Simulation summary

Compound & Symmetry & System & Method & Cell volume per atom [Å^3/atom] & observed \\
\hline
zinc oxide (ZnO) & F-43m, No. 216 & -2.4% strain applied along the [001] axis & PET-OMAD-S (machine-learned potential) & 11.8 & unstrained ZnO (P63mc): volume = 11.80 Å³/atom (diffraction) \\
lead silicide (PbSi₃) & Fmm2, No. 42 & - & PET-OMAD-S (machine-learned potential) & 25.6 & - \\
zirconium manganese iron phosphide (ZrMnFeP₂) & F222, No. 22 & - & HSE06 & 12.6 & - \\
lutetium aluminum gallium nitride (LuAl₂Ga₂N₅) & R3m, No. 160 & - & SevenNet-l3i5 (machine-learned potential) & 12.3 & - \\
V-Pt compound VPt₃ & Pm-3m, No. 221 & -3% strain applied along the [001] axis & CHGNet 0.3.0 (machine-learned potential) & 15.0 & unstrained VPt3 (Pm-3m): volume = 14.49 Å³/atom (diffraction) \\
tantalum niobium germanide (TaNbGe) & I4mm, No. 107 & - & SOGGA & 16.6 & - \\
cadmium hafnium oxide (Cd₂HfO₄) & C2/m, No. 12 & - & AM05 & 13.5 & - \\
calcium gold antimonide (CaAuSb) & P6₃mc, No. 186 & - & BEEF-vdW & 26.3 & CaAuSb (P63/mmc): volume = 23.85 Å³/atom (diffraction) \\
Mg4CuGa & I422 & +1.5% biaxial strain in the (100) plane & r2SCAN+SOC & 19.0 & - \\
Mn-Pt compound Mn₃Pt & Pm-3m, No. 221 & - & PBEsol & 11.6 & - \\
Al2PSb & Pmc21 & - & PBEsol+D3(BJ) & 23.8 & - \\
Zn₂Cd₄SeTe₅ & P3m1, No. 156 & biaxially strained by +3% in the (0001) plane & Stillinger-Weber (force field) & 32.1 & - \\
ZrNi2B2 & I4/mmm & - & SevenNet-l3i5 (machine-learned potential) & 10.6 & - \\
sodium indium telluride (NaInTe₂) & R-3m, No. 166 & - & PBEsol & 29.7 & NaInTe2 (I4/mcm): volume = 31.53 Å³/atom (diffraction) \\
Pb₂SeTe & P4/nmm, No. 129 & - & WC & 30.9 & - \\
La-Hf-Ga compound LaHf₂Ga₂ & I4/mmm, No. 139 & - & r2SCAN & 23.3 & - \\